compound & symmetry & system & lab value & method & volume [Å³ per atom] \\
\hline
In$_{2}$AuNi$_{3}$ & #191 & - & - & PET-OMat-S (machine-learned potential) & 17 \\
ZrMoSi2C4 & P3m1 & P3m1 order with 40% unlike pairs & - & DFT-r2SCAN & 12 \\
C$_{6}$Cl$_{2}$N$_{4}$S$_{2}$ & #14 & 6 GPa & C6Cl2N4S2 (P21/c) at ambient pressure: volume = 15.53 Å³/atom (293 K, diffraction) & HSE06+D3 & 13 \\
Bi3SbSeTe5 & R3m & at 0.5 GPa & - & r2SCAN+D3(BJ) & 33 \\
GeCSn$_{6}$ & #35 & - & - & GFN1-xTB (tight binding) & 28 \\
MgSbTe$_{2}$I & #12 & - & - & PET-OMAD-S (machine-learned potential) & 32 \\
3R-CuScO$_{2}$ & - & +1.5% biaxial strain parallel to (11$\bar{2}$0) & unstrained CuScO2 (R-3m): volume = 12.75 Å³/atom (diffraction) & DFT-r2SCAN & 13 \\
Ge$_{5}$Si$_{10}$C & #156 & - & - & DFT-PBEsol & 20 \\
Ir$_{2}$FeGe & #225 & - & - & PET-OMat-S (machine-learned potential) & 14 \\
Al$_{8}$Cu$_{3}$Co & #21 & - & - & MACE-MPA-0 (machine-learned potential) & 15 \\
Zn$_{5}$Cd$_{3}$S$_{6}$Te$_{2}$ & #156 & - & - & HISS+SOC & 24 \\
Nb$_{5}$TiSi$_{3}$ & #146 & - & - & DFT-PBEsol & 17 \\
Cd3Mg3S2Se4 & P3m1 & -2% uniaxial strain along [11-20] & - & DFT-r2SCAN & 26 \\
Mg2Pb3S3Se2 & R-3m & - & - & DFT-r2SCAN & 24 \\
Ag2HgSiSeTe3 & Cm & - & - & DFT-HSE06 & 30 \\
GaIn$_{7}$Sb$_{8}$ & #115 & - & - & DFT-PBEsol & 34 \\
Pd7Cd & Fm-3m & - & - & PET-MAD-S 1.6 (machine-learned potential) & 15 \\
D019 Ti3In & P63/mmc & -1% uniaxial strain along [1-100] & - & SevenNet-l3i5 (machine-learned potential) & 18 \\
HfS2O6 & P-3m1 & - & - & optB88-vdW & 14 \\
Rb2Al2Se3S & P1 & at 1 GPa & - & DFT-HSE06 & 30 \\
BiNiO$_{3}$ (bismuth nickelate) & #221 & - & - & WC & 11 \\
BiPbRb & #186 & - & - & DFT-PBEsol & 41 \\
LaSeCl & Pmmn & - & - & r2SCAN+D3(BJ) & 29 \\
PbRhIrSc$_{3}$ & #139 & - & - & DFT-r2SCAN & 19 \\
In$_{3}$BAs$_{4}$ & #44 & - & - & DFT-r2SCAN & 26 \\
NiAs-type aluminum phosphide & #194 & -2.25% biaxial strain parallel to (11$\bar{2}$0) & - & DFT-HSE06 & 15 \\
RuCo$_{6}$ & #12 & - & - & DFT-r2SCAN & 11 \\
WSrBa$_{2}$O$_{6}$ & #12 & - & - & PET-MAD-S 1.6 (machine-learned potential) & 16 \\
CsRbPdC2 & P3m1 & - & - & DFT-HSE06 & 28 \\
Ru2CoCu5 & P3m1 & - & - & PET-OMat-S (machine-learned potential) & 12 \\
W$_{3}$NbSe$_{7}$Te & #156 & - & - & GFN1-xTB (tight binding) & 18 \\
Al$_{3}$Rh$_{5}$ & #65 & - & - & r2SCAN+SOC & 14 \\